{"formula": "TaNi6In", "sg": "P-6m2", "xc": "PBEsol", "second-order elastic constant C33 [GPa]": 380.1, "second-order elastic constant C44 [GPa]": 61.98, "Poisson's ratio (Hill)": 0.333, "longitudinal wave velocity of the polycrystalline aggregate [km/s]": 5.377, "polycrystalline shear wave velocity [km/s]": 2.690, "elastic Debye temperature θD [K]": 391.2}
{"formula": "WPd3", "sg": "Fmmm", "xc": "LDA", "electronic DOS in a window of about ±0.4 eV centered on the Fermi energy [states/eV per atom]": 0.658}
{"formula": "TaNb3AsSb3", "sg": "Pmm2", "xc": "PBEsol", "E_f [eV/atom]": -0.3}
{"formula": "Pt5Cd", "sg": "Cmmm", "xc": "GAM", "mean atomic volume [Å3/atom]": 16}
{"formula": "Li3TaSe4", "sg": "P-43m", "xc": "M11-L", "hole effective mass (harmonic mean over directions) [m_0]": 1.981}
{"formula": "LaZnAs", "sg": "Cmcm", "xc": "r2SCAN+SOC", "theoretical band gap Eg [eV]": 0.0}
{"formula": "Sc2Ni2Sn", "sg": "Cmmm", "xc": "PET-OMat-S (machine-learned potential)", "mean atomic volume [Å3/atom]": 18, "experiment": "Sc2Ni2Sn (P4/mbm): volume = 17.00 Å³/atom (diffraction)"}
{"formula": "Ag2InScO4", "sg": "P-3m1", "xc": "MACE-MPA-0+D3(BJ) (machine-learned potential)", "mean atomic volume [Å3/atom]": 14}
{"formula": "Fe3RuGa12", "sg": "Amm2", "xc": "r2SCAN", "hole effective mass (harmonic mean over directions) [m_0]": 0.763, "highest Γ-point phonon frequency of the simulation cell [1/cm]": 348.7, "energy relative to the composition-weighted average of FeGa3 and RuGa3 in their P42/mnm forms [meV/atom]": 4.195}
{"formula": "CB4Cl6O", "sg": "R3m", "case": "at 1.5 GPa", "xc": "HSE06+D3(BJ)", "lowest q = 0 optical phonon frequency ν_opt (minus sign if imaginary) [1/cm]": 37.75}
{"formula": "InGa5P5Sb", "sg": "P3m1", "case": "(0001) biaxial strain, ε = +2.4%", "xc": "optB88-vdW", "theoretical band gap Eg [eV]": 0.0}
{"formula": "In2GaAlP4", "sg": "Cm", "case": "(100) biaxial strain, ε = -2.4%", "xc": "GFN1-xTB (tight binding)", "mean atomic volume [Å3/atom]": 23}
{"formula": "CdY2Ag", "sg": "P4/mmm", "case": "+2.4% biaxial strain in the (001) plane", "xc": "PBEsol", "remark": "doubtful", "energy difference ΔE with respect to the unstrained lattice [meV/atom]": 7.420}
{"formula": "GaAlB2N4", "sg": "Cm", "case": "-2.4% biaxial strain in the (100) plane, other dimensions held", "xc": "WC", "theoretical band gap Eg [eV]": 3.8}
{"formula": "Nb3MoRu2", "sg": "Cmmm", "case": "(001) biaxial strain, ε = -1.5%", "xc": "r2SCAN", "lowest q = 0 optical phonon frequency ν_opt (minus sign if imaginary) [1/cm]": 123.4}
{"formula": "TaNb3AsP3", "sg": "Cm", "xc": "HSE03", "theoretical band gap Eg [eV]": 0.0}
{"formula": "Zr2PdPt3Al2", "sg": "P3m1", "case": "fixed Zr2PdNi3Al2 cell", "xc": "PBEsol", "ρph(300 K) in the ab plane [μΩ·cm]": 14.47, "phonon-limited electrical resistivity ρc at 300 K [μΩ·cm]": 21.57, "electron-phonon mass enhancement parameter λ": 0.316, "300 K electron mean free path [nm]": 7.899}
{"formula": "stannite Cu2CdSnS4", "xc": "WC", "remark": "doubtful: it includes the strain energy of another functional's geometry", "E_f [eV/atom]": -0.4}
{"formula": "BaCdMgTe3", "sg": "Cmcm", "xc": "PBEsol", "electron effective mass [m_0]": 0.21}
{"formula": "NiCu3", "sg": "Cmmm", "xc": "r2SCAN", "mean atomic volume [Å3/atom]": 11}
{"formula": "CoNi2Ga", "sg": "P4/mmm", "case": "-1% [001] uniaxial strain", "xc": "HSE06", "theoretical band gap Eg [eV]": 0.0}
{"formula": "Ba2BiNbO6", "sg": "C2/m", "case": "+0.8% [001] uniaxial strain", "xc": "r2SCAN", "longest Ba bond length in the first coordination shell [Å]": 2.844, "average transverse strain [%]": -0.258}
{"formula": "SrMg2Sn2", "sg": "I4/mmm", "case": "-1.2% uniaxial strain along [110]", "xc": "r2SCAN", "electronic DOS in a window of about ±0.2 eV centered on the Fermi energy [states/eV per atom]": 0.298, "energy difference ΔE with respect to the unstrained lattice [meV/atom]": 0.658, "uniaxial stress (tension positive) [GPa]": -0.599}
{"formula": "RbCsY2Se4", "sg": "P-6m2", "xc": "r2SCAN+D3(BJ)+SOC", "electron effective mass [m_0]": 0.52}
{"formula": "FeGa", "sg": "P6/mmm", "xc": "HISS", "theoretical band gap Eg [eV]": 0.0}
{"formula": "La2Ni3Ge", "sg": "P-6m2", "xc": "SevenNet-l3i5 (machine-learned potential)", "lowest q = 0 optical phonon frequency ν_opt (minus sign if imaginary) [1/cm]": 63.00}
{"formula": "Sr4NiPtCu2P4", "sg": "Imm2", "case": "+2% biaxial strain in the (001) plane", "xc": "MACE-MPA-0 (machine-learned potential)", "mean atomic volume [Å3/atom]": 22}
{"formula": "Nb2Pt", "sg": "I4/mcm", "xc": "TM", "E_f [eV/atom]": -0.4}
{"formula": "Nb3Ta2Mo4", "sg": "P-3m1", "xc": "MACE-MPA-0 (machine-learned potential)", "remark": "without LO-TO splitting", "highest phonon wavenumber at q = 0 (without LO–TO splitting) [1/cm]": 229}
{"formula": "ZrTiZn4", "sg": "F-43m", "xc": "MACE-MPA-0 (machine-learned potential)", "remark": "without LO-TO splitting", "highest phonon wavenumber at q = 0 (without LO–TO splitting) [1/cm]": 231}
{"formula": "TaWS3Te", "sg": "P3m1", "case": "+3% uniaxial strain along [1-100]", "xc": "HSE06+D3(BJ)", "electronic DOS in a window of about ±0.2 eV centered on the Fermi energy [states/eV per atom]": 0.340, "energy difference ΔE with respect to the unstrained lattice [meV/atom]": 11.25, "uniaxial stress (tension positive) [GPa]": 6.212}
{"formula": "Sn3GeSi", "sg": "R3m", "xc": "PBEsol", "isotropic shear modulus μ (Hill approximation) [GPa]": 28.21, "Hill-averaged Young's modulus [GPa]": 71.69, "second-order elastic constant C11 [GPa]": 92.35, "second-order elastic constant C12 [GPa]": 34.33, "second-order elastic constant C13 [GPa]": 29.01, "second-order elastic constant C33 [GPa]": 99.39}